First-principles data

In the lab, unstrained SrTiO3 (Pm-3m) shows a volume of 11.85 Å³/atom (diffraction). tausonite (strontium titanate) ((111) plane strained biaxially by +1.2%) was studied in SevenNet-l3i5 (machine-learned potential), where its atomic volume equals 12.5 Å3/atom.